compound	space group	case	method	result	experiment
ScZrCuZn	F-43m	-	DFT-r2SCAN	ΔE_f -0.24 eV per atom	-
Mg2Cd	Pnma	-	DFT-r2SCAN	magnetic moment per atom 0.00 μ_B/atom	-
ZnHfF6	P21/c	-	DFT-r2SCAN	theoretical min. direct gap 7.24 eV	-
Cs4GeBr3Cl3	R3c	-	DFT-r2SCAN	ΔE_f -1.79 eV per atom	-
P2O5	Fdd2	-	r2SCAN+rVV10	orientation-averaged dn/dp 10.75 10⁻³ per GPa; stress-optical constant C_max 3.75 per TPa; highest AO figure of merit for longitudinal acoustic waves 4.94 10⁻¹⁵ s³/kg; largest Brillouin scattering figure of merit n⁷p²/ρv 130 10⁻⁹ m² s/kg	-
Na3Y2Rh9O18	C2/m	-	DFT-r2SCAN	ΔE_f -1.51 eV per atom	-
Pd2OCl2	I4_1/amd	-	DFT-r2SCAN	electron effective mass m* 1.75 m_e	-
RaZrS3	Pnma	-	r2SCAN+rVV10	V/N 25.5 Å³ per atom	-
Pb2SnCl6	Pnma	-	r2SCAN+rVV10	ΔE_f -1.38 eV per atom	-
YRh3C (100) surface	Pm-3m	-	DFT-r2SCAN	specific surface energy 1.87 J/m^2	-
MgIn2	I4/mmm	wavelength: 633, thickness: 10	PBEsol, for the best-conducting or the mean polarisation	energy of the first plasmon for the polarisation of highest conductivity or averaged over polarisations 10.99 eV	-
Ac2HfO5	Pnma	-	DFT-r2SCAN	ΔE_f -3.64 eV per atom	-
HgI4	Cmcm	-	r2SCAN+rVV10	V/N 41.3 Å³ per atom	-
ZrOS	P213	-	DFT-r2SCAN	V/N 15.6 Å³ per atom	volume = 15.40 Å³/atom (diffraction)
SrBi2Al2O7	I4/mmm	-	DFT-r2SCAN	V/N 12.6 Å³ per atom	-
ThRhAu	P4/nmm	-	DFT-PBEsol	square-wire resistivity ρ (w = 8 nm, T = 300 K) 34.0 uOhm cm	-